ordered Sc₀.₂₅Ga₀.₂₅Al₀.₅N (Cmmm, No. 65), ε_biax = -1% in the (100) plane | B3PW91 | calculated energy gap 3.7 eV
ZrSiSe (P4/nmm) | PBEsol | calculated energy gap 0.0 eV
BaMgBO₃F (P-6, No. 174) | MS1 | calculated energy gap 4.9 eV
Pt₆AuMn (Fm-3m, No. 225) | PBEsol (remark: not the ground state) | calculated energy gap 0.0 eV
monoclinic HfO₂ (P2₁/c, No. 14), +3% [001] uniaxial strain, lateral dimensions fixed | HSE12 | calculated energy gap 6.2 eV; vs lab value: unstrained HfO2 (monoclinic, P21/c): band gap 5.7 eV
RuGe₂ (C2/m, No. 12), +0.5% uniaxial deformation along [100] | HSE06 (remark: doubtful) | calculated energy gap 0.3 eV
RbSbCl₃F (P1, No. 1) | HSE06 | calculated energy gap 4.6 eV
Hf4GeSi (I422) | rev-vdW-DF2 | calculated energy gap 0.0 eV
Mo₂Co (I4/mcm, No. 140), same cell size and shape as Ta₂Co | PBEsol | calculated energy gap 0.0 eV
RuCu (P4/mmm) | rSCAN | calculated energy gap 0.0 eV
RbNaPH (P3m1, No. 156) | DD-r2SCANH | calculated energy gap 2.5 eV
TlInCl₃ (R3, No. 146), ε_biax = -0.75% in the (0001) plane | HSE06 | calculated energy gap 2.6 eV
PdGa₅ (P-62m, No. 189) | r2SCAN+D3(BJ)-ATM | calculated energy gap 0.0 eV; vs lab value: PdGa5 (I4/mcm): band gap 0 eV (a metal, no gap)
Sc₂InYN₄ (P2/m, No. 10) | DD-r2SCANH | calculated energy gap 1.9 eV
YAlO₃ (R32, No. 155) | HSE06 | calculated energy gap 5.9 eV
NiCoSi₂ (P2₁, No. 4) | PBEsol | calculated energy gap 0.0 eV
ordered Mg₀.₆Zn₀.₄S₀.₆Se₀.₄ (R3m, No. 160), -1.5% uniaxial deformation along [1-100] | HSE06 | calculated energy gap 3.1 eV
MnFeNi₄ (Pmmm, No. 47) | r2SCAN+rVV10 | calculated energy gap 0.0 eV
Fr₂NbSeCl₅ (I4mm, No. 107), +3% uniaxial deformation along [001] | r2SCANh | calculated energy gap 2.6 eV
ordered ZrTa₀.₅Nb₀.₅Ge (Immm, No. 71), ε_biax = -3% in the (001) plane | HISS | calculated energy gap 0.0 eV
NbNiGa (F-43m, No. 216) | HSE06 | calculated energy gap 0.2 eV
Hg₃Zn₃SeS₃Te₂ (Cm, No. 8) | PBEsol | calculated energy gap 0.0 eV
ordered LiGa₀.₅Al₀.₅O₂ (I-4, No. 82) | HSEsol | calculated energy gap 6.1 eV
HfCu (Cmme, No. 67) | optB88-vdW | calculated energy gap 0.0 eV